| formula | symmetry | case | experimental value | theory | remark | result |
|---|---|---|---|---|---|---|
| tetragonal SiS2 | - | - | volume = 21.34 Å³/atom (diffraction) | LDA | - | atomic volume 20.8 A^3/atom |
| GaAl4P5 | R3m | - | - | LDA | - | hole effective mass mh* harmonically averaged over directions 0.311 mₑ |
| ZrTi2 | P6/mmm | (0001)-plane biaxial strain: +1.5% | - | GGA-PBE | - | lowest zone-center optical phonon frequency (negative if imaginary) 117.8 1/cm |
| Co2Tc2O7 | I41/amd | - | - | r²SCAN | - | highest spin moment of any atom 2.690 μ_B |
| InCuH2O2 | C2 | P = 12 GPa | - | r2SCAN+D4 | - | electronic DOS in a window of about ±0.2 eV centered on the Fermi energy 0.096 states/eV per atom |
| NaCl-type HfC | - | - | - | GGA-PBE | - | atomic volume 12.6 A^3/atom |
| Co6TiSiGe5 | P6mm | - | - | SevenNet-l3i5 (machine-learned potential) | - | lowest zone-center optical phonon frequency (negative if imaginary) -53.89 1/cm |
| TiPt2NiSi4 | Pm | (010)-plane biaxial strain: +2% | - | GGA-PBEsol | - | atomic volume 14.5 A^3/atom |
| AgTlSe2 | I-4m2 | - | - | GGA-PBEsol | without LO-TO splitting | highest-frequency Γ mode without LO–TO splitting 174 1/cm |
| In3GaAs4 | Amm2 | P = 6 GPa | - | GGA-PBE | - | lattice parameter a 4.162 Å; lattice parameter b 8.344 Å; length of lattice vector c 11.80 Å; crystallographic density Dx 5.787 g/cm3; average nearest-neighbour interatomic distance 2.510 Å; smallest first-neighbour distance of indium 2.563 Å |
| wurtzite InSb | - | - | InSb (zinc blende, F-43m): highest zone-centre phonon = 180 cm⁻¹ (Raman spectroscopy) | r²SCAN | without LO-TO splitting | highest-frequency Γ mode without LO–TO splitting 176 1/cm |
| CaHfNi4Si4 | C2/m | -1% uniaxial deformation along [100] | - | GGA-PBE | - | calculated band gap Eg 0.00 eV |